Computed values

CaMg2AsP in P2/c by DFT-r2SCAN -> theoretical electronic band gap 1.71 eV
GdPaO4 in I41/amd by DFT-HSE06 -> theoretical electronic band gap 4.37 eV
ScCu12Bi10GdSr12S36 in Pm by DFT-HSE06 -> theoretical electronic band gap 2.35 eV
Cu3Y2La4P3O6 in Cmcm by DFT-r2SCAN -> theoretical electronic band gap 0.63 eV
ZnBa2O2Te in P4/mmm by HSEsol -> theoretical electronic band gap 0.82 eV
CdZn4S5 in I-4 by DFT-HSE06 -> theoretical electronic band gap 3.09 eV; vs observed: CdZn4S5 (alloy, F-43m): band gap = 3.25 eV (film, 190 nm, optical absorption)
Sn3Ti2HfB2O9N2 in P312 by DFT-r2SCAN -> theoretical electronic band gap 1.70 eV
SnSr3O in P63/mmc by r²SCAN+rVV10 -> theoretical electronic band gap 1.07 eV
V2Mn3As3 in P63/mcm by r²SCAN+rVV10 -> theoretical electronic band gap 0.00 eV
Fe2ThSiC in Cmcm by DFT-HSE06 -> theoretical electronic band gap 0.00 eV
HfBaNaSbO6 in P42/mmc by DFT-HSE06 -> theoretical electronic band gap 5.36 eV
GaCd3Cu8GdGe3Te4Se12 in Pm by DFT-HSE06 -> theoretical electronic band gap 0.88 eV
MoO3 in Cc by DFT-r2SCAN -> theoretical electronic band gap 2.93 eV; vs observed: MoO3 (orthorhombic, Pnma): band gap = 3.03 eV (powder, UV-vis diffuse reflectance)
Be6CdH12 in R-3 by DFT-HSE06 -> theoretical electronic band gap 3.23 eV
Hf2GeSeS4 in R3m by DFT-HSE06 -> theoretical electronic band gap 1.01 eV
Ti3S in Cmcm by DFT-r2SCAN -> theoretical electronic band gap 0.00 eV; vs observed: Ti3S (phase not stated): band gap = 0 eV (metallic, no gap)
Be3Zr2O7 in P-421m by DFT-HSE06 -> theoretical electronic band gap 5.37 eV
TaAlGe in Cmcm by DFT-PBEsol -> theoretical electronic band gap 0.00 eV
Cu2ZnSiS4 in I-42m by DFT-HSE06 -> theoretical electronic band gap 2.59 eV; vs observed: Cu2ZnSiS4 (phase not stated): optical gap = 3.25 eV (300 K, unpolarized light, optical absorption)
Cd16PbGe15N32 in P1 by r²SCANh -> theoretical electronic band gap 1.89 eV
ZnNdAsO in P63mc by DFT-HSE06 (remark: 4f levels left out) -> theoretical electronic band gap 1.80 eV; vs observed: ZnNdAsO (P4/nmm): optical gap = 1.9 eV (roughly, at an unstated temperature, by optical measurement)
TlKBr4 in I4mm by G0W0 with spin-orbit coupling -> theoretical electronic band gap 3.36 eV
TaSn2Ba3KO10 in I4mm by DFT-HSE06 -> theoretical electronic band gap 2.81 eV
Mg3Ag4TeO8 in R-3m, start: HSE06 by GW (G0W0 from HSE06) -> theoretical electronic band gap 2.33 eV